First-principles data

formula & symmetry & system & theory & remark & result & experimental value \\
\hline
BiSc₇In₂₄S₄₈ & R3, No. 146 & - & DFT-HSE06 & - & volume 22.1 Å^3/atom & - \\
HfCuSiAs & P4/nmm, No. 129 & (112) surface & DFT-r2SCAN & - & adsorption energy of intact H₂O (r²SCAN) -1.05 eV & - \\
Li₁₆Mn₇TiTe₈O₄₈ & R3, No. 146 & - & r2SCAN+U & - & ρ 5.12 g/cm3; formation energy ΔE_cp relative to the most competing phases 67 meV/atom & - \\
In₄S₅ & C2/m, No. 12 & - & DFT-r2SCAN & - & ρ 4.70 g/cm3; formation energy ΔE_cp relative to the most competing phases 42 meV/atom; cohesive energy 3.41 eV atom⁻¹ & - \\
Hf3GaC2 & P63/mmc & neutral Ga vacancy, Ga-rich & DFT-r2SCAN & - & energy of formation 2.86 eV & - \\
Cd₄GeSe₆ & Cc, No. 9 & (201) surface & r2SCAN+rVV10 & - & surface energy γ 0.48 J m⁻² & - \\
SrCrTeO₆ & C2, No. 5 & - & r2SCAN+U & - & largest atomic magnetic moment 1.68 Bohr magnetons; volume magnetization μ_0M 0.00 T; ferromagnetic stabilization energy relative to the lowest competing magnetic order -2 meV per magnetic atom & - \\
Mg₇Sn & P-6m2, No. 187 & - & DFT-r2SCAN & - & E_form -0.04 eV atom⁻¹ & - \\
chalcopyrite CuAlSe₂ & I-42d, No. 122 & - & DFT-HSE06 & - & theoretical minimum vertical gap between the valence and conduction bands 2.28 eV; bandgap calculated with spin–orbit coupling (SOC) 2.24 eV; ρ 4.70 g/cm3; formation energy ΔE_cp relative to the most competing phases -77 meV/atom & band gap = 2.67 eV (chalcopyrite), band gap = 2.65 eV, density = 4.7 g/cm³ (chalcopyrite) \\
Zn₂VN₃ & Cmc2₁, No. 36 & - & DD-RSH-CAM with spin-orbit coupling & - & theoretical energy gap 2.75 eV & Zn2VN3 (alloy, P63mc): band gap = 2.15 eV (film, optical transmittance edge) \\
LiAlSe2 & Pna21 & - & DFT-r2SCAN & - & total magnetic moment per atom 0.00 Bohr magnetons per atom & - \\
Ca₂Ni₂Zn & Immm, No. 71 & - & r2SCAN+rVV10 & - & E_form -0.18 eV atom⁻¹ & - \\
CaSnO₃ & Cmcm, No. 63 & - & DFT-r2SCAN & - & (∂E_g/∂T)_V at T ≈ 300 K (fixed cell, r²SCAN phonons) -0.773 meV/K & - \\
HfZr₂N & Cmc2₁, No. 36 & - & the RPA on formation and cohesion (on r2SCAN's orbitals) & from hcp Zr & energy of formation from the elements within the RPA -0.96 eV atom⁻¹ & - \\
CaMg₈Cd₇O₁₆ & P-1, No. 2 & - & r2SCANh & - & E_form -2.18 eV atom⁻¹ & - \\
GdAg2Au & Pmmn & - & DFT-r2SCAN & - & E_form -0.42 eV atom⁻¹ & - \\
BeGeN₂ & Pna2₁, No. 33 & (120) surface & DFT-r2SCAN & - & surface energy γ 2.09 J m⁻² & - \\
CsAgCO₃ & Ibca, No. 73 & - & r2SCAN+rVV10 & - & volume 16.9 Å^3/atom & - \\
KLiTe & P4/nmm & - & DFT-HSE06 & - & theoretical energy gap 3.37 eV & - \\
ScTaC₂ & R-3m, No. 166 & - & r2SCAN+rVV10 & - & volume 11.6 Å^3/atom & - \\
AgCuIn₂Te₂S₂ & C2, No. 5 & - & r2SCAN+rVV10 & - & E_form -0.42 eV atom⁻¹ & - \\
BaSb2B2O7 & R32 & - & DFT-HSE06 & - & theoretical energy gap 3.58 eV & - \\
Cu2GeTe3 & Cc & - & DFT-HSE06 & - & theoretical energy gap 0.19 eV & - \\
Cu₂In₂SeS₃ & C2, No. 5 & - & r2SCAN+rVV10 & - & ρ 5.09 g/cm3; formation energy ΔE_cp relative to the most competing phases 2 meV/atom; cohesive energy 3.79 eV atom⁻¹ & - \\
SrFe₂O₆ & P-31m, No. 162 & - & r2SCAN+U & - & G 50 GPa; modulus of elasticity 131 GPa & - \\
Nb₃B₃C & Cmcm, No. 63 & - & DFT-r2SCAN & - & G 201 GPa; modulus of elasticity 490 GPa & - \\
wolframite-type MnMoO₄ & - & - & DFT-r2SCAN & - & specific surface energy of the easiest face in its most favourable termination 0.51 J m⁻² & - \\
Mg₃ZnTe₄ & P-43m, No. 215 & Cu dopant on a Mg site & r2SCAN+rVV10, against HSE06's band edges & - & distance of the deepest charge transition level from the closer band edge 0.91 eV; donor transition level below the conduction band minimum 2.57 eV; ionisation energy E_A of the copper acceptor measured from the valence-band edge 0.91 eV & - \\
Ba₁₆LaMn₇O₃₂ & C2/m, No. 12 & - & r2SCAN+U & - & E_form -2.66 eV atom⁻¹ & - \\
Y₂Zr₃Si₄ & P4₁2₁2, No. 92 & (110) surface, slab: large & DFT-r2SCAN & - & r2SCAN-calculated oxygen adsorption energy ΔE_O -3.669 eV & - \\
SrSbF₅ & Pbcm, No. 57 & - & DD-RSH-CAM with spin-orbit coupling & - & theoretical energy gap 8.44 eV & - \\
V2Mn3Ga & Cmmm & (010) surface & the study of adsorption in BEEF-vdW (on RPBE's structures) & - & σ_BEEF-vdW(ΔE_ads(H)) 0.07 eV; σ_BEEF-vdW(ΔE_ads(N)) 0.40 eV; BEEF-vdW ensemble uncertainty in the adsorption energy difference between H and N 0.36 eV & - \\